DFT results

PBE run on O₆Sr₂TiZr (P4mm, #99) finished: lowest optical phonon frequency at Γ (imaginary shown as negative) = -159.3 1/cm, mean clamped-ion dielectric constant = 5.092, long-wavelength refractive index n_∞ averaged over polarisation directions = 2.256, signed birefringence (n_ε − n_ω) = -0.076
r2SCAN run on AuAgSn3 (C2), +4.5% uniaxial strain along [100] finished: mean density of states in a window of roughly ±0.2 eV centred on E_F = 0.382 states/eV per atom, strain energy E_s = 3.559 meV/atom, longitudinal stress in uniaxial tension (+) or compression (−) = 0.436 GPa
SevenNet-0+D3(BJ) (machine-learned potential) run on WMoS4 (P-3m1), -0.5% biaxial strain in the (0001) plane finished: strain energy E_s = 0.824 meV/atom, half-trace of the in-plane stress tensor (compression negative) = -1.574 GPa
HSE06 run on CrNaP₂S₇ (C2, #5) finished: net magnetization = 0.3 μ_B/atom
r2SCAN run on O₂Ti (P3₂21, #154) finished: electron effective mass m* = 1.21 m0; vs expt.: O2Ti (anatase, I41/amd): electron mass = 1 m_e (single crystal)
PBE+D3(BJ) run on ordered InSe₀.₅S₀.₅ (Pm, #6), Pm atomic arrangement with 56% mixed pairs finished: computed energy gap = 0.5 eV
LDA run on LiGaSSe (P3m1), +2% biaxial strain in the (0001) plane finished: average volume per atom = 20 Å³/atom
LDA run on Co₃Ni₂Si₁₀ (C2/m, #12) finished: shortest Co–neighbor distance in the first coordination shell = 2.262 Å, longest Co–neighbour distance in the first coordination sphere = 2.307 Å
PBE run on Ge₂NiPt (Pmc2₁, #26), +2% strain applied along the [001] axis finished: computed energy gap = 0.0 eV
PBEsol run on β-As₂Mg₃ finished: average volume per atom = 21 Å³/atom; vs expt.: As2Mg3 (Pn-3m): volume = 22.70 Å³/atom (diffraction)
SevenNet-l3i5 (machine-learned potential) run on HfO₈SiTi₂ (Pmmm, #47) finished: E_f = -2.9 eV atom⁻¹
r2SCAN run on Ta5Nb3C8 (R-3m) finished: mean density of states in a window of roughly ±0.4 eV centred on E_F = 0.323 states/eV per atom
PBEsol run on Al₃Ga₂N₆Sc (P3m1, #156) finished: directional harmonic mean hole mass ⟨1/m_h*⟩⁻¹ = 0.708 m0
PBE run on BiCs₂Mg₂Sb (P4mm, #99) finished: average volume per atom = 39 Å³/atom
PBE0@PBE run on Al₂GaN₃ (P3m1, #156) finished: computed direct band gap = 4.738 eV; vs expt.: Al2GaN3 (alloy, P63mc): band gap = 4.87 eV (film, optical transmittance and reflectance)
PBEsol run on cubic perovskite BaMoO₃ (Pm3̄m, #221) finished: E_f = -2.6 eV atom⁻¹; vs expt.: formation enthalpy = -1234 kJ/mol